Computed values

trigonal CaMg₅P₄ in P-3m1 / DFT-r2SCAN / bulk over shear modulus: 1.74 / longitudinal sound speed: 6.96 km/s / transverse sound speed: 3.97 km/s / mean sound speed: 4.42 km/s / Debye temperature: 481 K / minimum lattice thermal conductivity: 1.1 W/(m K)
cubic AlCo₂Si in Fm-3m / DFT-r2SCAN (remark: metallic, and in good metals electrons carry most of the heat) / bulk over shear modulus: 1.81 / longitudinal sound speed: 7.61 km/s / transverse sound speed: 4.29 km/s / mean sound speed: 4.78 km/s / Debye temperature: 643 K / minimum lattice thermal conductivity: 1.8 W/(m K)
triclinic CuF₆Ge in P-1 / DFT-r2SCAN / bulk over shear modulus: 1.28 / longitudinal sound speed: 4.13 km/s / transverse sound speed: 2.56 km/s / mean sound speed: 2.82 km/s / Debye temperature: 370 K / minimum lattice thermal conductivity: 1.0 W/(m K)
SrLa2PtO6 in P21/c / DFT-r2SCAN / bulk over shear modulus: 3.12 / longitudinal sound speed: 5.16 km/s / transverse sound speed: 2.45 km/s / mean sound speed: 2.75 km/s / Debye temperature: 335 K / minimum lattice thermal conductivity: 0.93 W/(m K)
Ba2Ca2P2S in I4/mmm / r2SCAN+rVV10 / bulk over shear modulus: 2.39 / longitudinal sound speed: 4.46 km/s / transverse sound speed: 2.31 km/s / mean sound speed: 2.59 km/s / Debye temperature: 246 K / minimum lattice thermal conductivity: 0.51 W/(m K)
CaLaCuSeS2 in Cmcm / DFT-r2SCAN / bulk over shear modulus: 2.28 / longitudinal sound speed: 4.14 km/s / transverse sound speed: 2.18 km/s / mean sound speed: 2.44 km/s / Debye temperature: 252 K / minimum lattice thermal conductivity: 0.57 W/(m K)
tetragonal Al₃Co₂Rh in P4/mmm / DFT-r2SCAN (remark: metallic, and in good metals electrons carry most of the heat) / bulk over shear modulus: 1.53 / longitudinal sound speed: 7.22 km/s / transverse sound speed: 4.27 km/s / mean sound speed: 4.73 km/s / Debye temperature: 614 K / minimum lattice thermal conductivity: 1.7 W/(m K)
tetragonal CrNbRuTa in P4mm / DFT-r2SCAN (remark: metallic, and in good metals electrons carry most of the heat) / bulk over shear modulus: 2.40 / longitudinal sound speed: 5.74 km/s / transverse sound speed: 2.97 km/s / mean sound speed: 3.32 km/s / Debye temperature: 400 K / minimum lattice thermal conductivity: 1.1 W/(m K)
Pd4ZnIn3 in P4/mmm / DFT-r2SCAN (remark: metallic, and in good metals electrons carry most of the heat) / bulk over shear modulus: 4.09 / longitudinal sound speed: 4.20 km/s / transverse sound speed: 1.80 km/s / mean sound speed: 2.04 km/s / Debye temperature: 238 K / minimum lattice thermal conductivity: 0.67 W/(m K)
orthorhombic Br₄InK in Pnna / r2SCAN+rVV10 / bulk over shear modulus: 2.27 / longitudinal sound speed: 2.40 km/s / transverse sound speed: 1.27 km/s / mean sound speed: 1.41 km/s / Debye temperature: 129 K / minimum lattice thermal conductivity: 0.26 W/(m K)
monoclinic C₈H₈BF₂LiN₂O₄ in P2₁/m / r2SCAN+rVV10 / bulk over shear modulus: 2.28 / longitudinal sound speed: 4.00 km/s / transverse sound speed: 2.10 km/s / mean sound speed: 2.35 km/s / Debye temperature: 325 K / minimum lattice thermal conductivity: 0.98 W/(m K)
monoclinic GeNiSe in P2₁/c / DFT-r2SCAN (remark: metallic, and in good metals electrons carry most of the heat) / bulk over shear modulus: 1.76 / longitudinal sound speed: 5.24 km/s / transverse sound speed: 2.98 km/s / mean sound speed: 3.31 km/s / Debye temperature: 386 K / minimum lattice thermal conductivity: 0.95 W/(m K)
tetragonal Ba₄Fe₃O₁₀ in I4/mmm / r2SCAN+U (remark: metallic, and in good metals electrons carry most of the heat) / bulk over shear modulus: 1.86 / longitudinal sound speed: 5.73 km/s / transverse sound speed: 3.21 km/s / mean sound speed: 3.57 km/s / Debye temperature: 446 K / minimum lattice thermal conductivity: 1.2 W/(m K)
Er5Mo2O12 in C2 / r2SCAN+U / bulk over shear modulus: 2.36 / longitudinal sound speed: 5.73 km/s / transverse sound speed: 2.98 km/s / mean sound speed: 3.33 km/s / Debye temperature: 424 K / minimum lattice thermal conductivity: 1.2 W/(m K)
rhombohedral As₃Ni₄Se₅ in R3 / DFT-r2SCAN (remark: metallic, and in good metals electrons carry most of the heat) / bulk over shear modulus: 1.66 / longitudinal sound speed: 4.82 km/s / transverse sound speed: 2.79 km/s / mean sound speed: 3.10 km/s / Debye temperature: 359 K / minimum lattice thermal conductivity: 0.88 W/(m K)
CaPtGe in Imm2 / DFT-r2SCAN (remark: metallic, and in good metals electrons carry most of the heat) / bulk over shear modulus: 2.18 / longitudinal sound speed: 4.22 km/s / transverse sound speed: 2.25 km/s / mean sound speed: 2.52 km/s / Debye temperature: 277 K / minimum lattice thermal conductivity: 0.66 W/(m K)
tetragonal IrLaSi₃ in I4mm / DFT-r2SCAN (remark: metallic, and in good metals electrons carry most of the heat) / bulk over shear modulus: 1.79 / longitudinal sound speed: 5.45 km/s / transverse sound speed: 3.08 km/s / mean sound speed: 3.43 km/s / Debye temperature: 389 K / minimum lattice thermal conductivity: 0.94 W/(m K); vs observed: Debye temperature = 385 K (BaNiSn3-type tetragonal, ceramic, calorimetric, low-temperature heat capacity fit)
tetragonal F₆Li₂Pt in P4₂/mnm / DFT-r2SCAN / bulk over shear modulus: 2.10 / longitudinal sound speed: 4.11 km/s / transverse sound speed: 2.22 km/s / mean sound speed: 2.48 km/s / Debye temperature: 333 K / minimum lattice thermal conductivity: 0.97 W/(m K)
cubic HfO₂ in Fm-3m / DFT-r2SCAN / bulk over shear modulus: 2.20 / longitudinal sound speed: 6.35 km/s / transverse sound speed: 3.38 km/s / mean sound speed: 3.77 km/s / Debye temperature: 508 K / minimum lattice thermal conductivity: 1.5 W/(m K); vs observed: HfO2 (P21/c): Debye temperature = 484 K (polycrystal, from elastic constants, from sonic-resonance elastic moduli)
rhombohedral Al₂Cu₇Y₃ in R-3m / DFT-r2SCAN (remark: metallic, and in good metals electrons carry most of the heat) / bulk over shear modulus: 2.52 / longitudinal sound speed: 4.92 km/s / transverse sound speed: 2.51 km/s / mean sound speed: 2.81 km/s / Debye temperature: 331 K / minimum lattice thermal conductivity: 0.86 W/(m K)
monoclinic CdCl₂OPb in P2₁/c / DFT-r2SCAN / bulk over shear modulus: 2.28 / longitudinal sound speed: 2.87 km/s / transverse sound speed: 1.51 km/s / mean sound speed: 1.69 km/s / Debye temperature: 177 K / minimum lattice thermal conductivity: 0.41 W/(m K)
orthorhombic La₅Rh₄ in Pnma / DFT-r2SCAN (remark: metallic, and in good metals electrons carry most of the heat) / bulk over shear modulus: 4.53 / longitudinal sound speed: 3.31 km/s / transverse sound speed: 1.37 km/s / mean sound speed: 1.55 km/s / Debye temperature: 158 K / minimum lattice thermal conductivity: 0.40 W/(m K)
Y4SiAsS2 in P2/m / DFT-r2SCAN (remark: metallic, and in good metals electrons carry most of the heat) / bulk over shear modulus: 1.46 / longitudinal sound speed: 5.79 km/s / transverse sound speed: 3.47 km/s / mean sound speed: 3.83 km/s / Debye temperature: 400 K / minimum lattice thermal conductivity: 0.87 W/(m K)
orthorhombic Th₃Tl₅ in Cmcm / DFT-r2SCAN (remark: metallic, and in good metals electrons carry most of the heat) / bulk over shear modulus: 2.57 / longitudinal sound speed: 3.04 km/s / transverse sound speed: 1.54 km/s / mean sound speed: 1.73 km/s / Debye temperature: 168 K / minimum lattice thermal conductivity: 0.37 W/(m K)
Pt9Zn2In in P4/mmm / DFT-r2SCAN (remark: metallic, and in good metals electrons carry most of the heat) / bulk over shear modulus: 3.20 / longitudinal sound speed: 4.23 km/s / transverse sound speed: 1.99 km/s / mean sound speed: 2.24 km/s / Debye temperature: 269 K / minimum lattice thermal conductivity: 0.74 W/(m K)
orthorhombic NbPdRu in Cmcm / DFT-r2SCAN (remark: metallic, and in good metals electrons carry most of the heat) / bulk over shear modulus: 3.76 / longitudinal sound speed: 5.37 km/s / transverse sound speed: 2.38 km/s / mean sound speed: 2.69 km/s / Debye temperature: 322 K / minimum lattice thermal conductivity: 0.91 W/(m K)
tetragonal Ni₅SbZn in P4/mmm / DFT-r2SCAN (remark: metallic, and in good metals electrons carry most of the heat) / bulk over shear modulus: 2.50 / longitudinal sound speed: 5.32 km/s / transverse sound speed: 2.72 km/s / mean sound speed: 3.04 km/s / Debye temperature: 387 K / minimum lattice thermal conductivity: 1.1 W/(m K)
tetragonal Ca₂Ge₂O₇Zn in P-42₁m / DFT-r2SCAN / bulk over shear modulus: 4.81 / longitudinal sound speed: 5.25 km/s / transverse sound speed: 2.12 km/s / mean sound speed: 2.40 km/s / Debye temperature: 299 K / minimum lattice thermal conductivity: 0.93 W/(m K)
orthorhombic MnNiPtTa in Pmmm / DFT-r2SCAN (remark: metallic, and in good metals electrons carry most of the heat) / bulk over shear modulus: 1.85 / longitudinal sound speed: 4.99 km/s / transverse sound speed: 2.80 km/s / mean sound speed: 3.11 km/s / Debye temperature: 386 K / minimum lattice thermal conductivity: 1.0 W/(m K)
InAl4Sb5 in Imm2 / r2SCAN+rVV10 / bulk over shear modulus: 1.82 / longitudinal sound speed: 4.55 km/s / transverse sound speed: 2.56 km/s / mean sound speed: 2.85 km/s / Debye temperature: 273 K / minimum lattice thermal conductivity: 0.56 W/(m K)
orthorhombic Er₆Ni₂Sn in Immm / DFT-r2SCAN (remark: metallic, and in good metals electrons carry most of the heat) / bulk over shear modulus: 2.24 / longitudinal sound speed: 3.31 km/s / transverse sound speed: 1.75 km/s / mean sound speed: 1.95 km/s / Debye temperature: 201 K / minimum lattice thermal conductivity: 0.45 W/(m K)
monoclinic ordered Sr₀.₅Ca₂.₅Mn₂GaO₈ in Pm / r2SCAN+U (remark: metallic, and in good metals electrons carry most of the heat) / bulk over shear modulus: 2.39 / longitudinal sound speed: 7.20 km/s / transverse sound speed: 3.73 km/s / mean sound speed: 4.17 km/s / Debye temperature: 548 K / minimum lattice thermal conductivity: 1.6 W/(m K)